Simulation summary

At the HSE06 level, tetragonal LiAuF4 (P42/m, no. 84) shows a calculated VBM–CBM gap of 4.8 eV.

According to HSE06, orthorhombic CsY2CuTe4 (Cmcm, no. 63) has a calculated VBM–CBM gap of 1.3 eV.

At the r²SCAN+rVV10 level, WICl (P-1) shows a calculated VBM–CBM gap of 1.9 eV.

At the PBE level, monoclinic CuS6 (C2, no. 5) shows a calculated VBM–CBM gap of 1.4 eV.

According to HSE06, ThCr2Si2-type BaCo2As2 (I4/mmm) has a calculated VBM–CBM gap of 0.0 eV. Experimentally, it has a band gap of 0 eV (metallic, no gap).

At the HSE06 level, tetragonal HfOS (P4/nmm, no. 129) shows a calculated VBM–CBM gap of 2.0 eV.

According to r2SCAN, Co6RhPt (P-6m2) has a calculated VBM–CBM gap of 0.0 eV.

At the HSE06 level, tetragonal AgAuF4 (P4/mbm, no. 127) shows a calculated VBM–CBM gap of 2.8 eV.

At the r2SCAN level, hexagonal K3MnO3Br (P63/m, no. 176) shows a calculated VBM–CBM gap of 3.1 eV.

At the HSE06 level, rhombohedral PbCdF6 (R-3, no. 148) shows a calculated VBM–CBM gap of 4.3 eV.

At the r²SCAN+rVV10 level, rhombohedral NaPt2InO6 (R3, no. 146) shows a calculated VBM–CBM gap of 1.8 eV.

At the HSE06 level, tetragonal Tb2O2Te (I4/mmm, no. 139) (remark: 4f levels left out) shows a calculated VBM–CBM gap of 1.9 eV.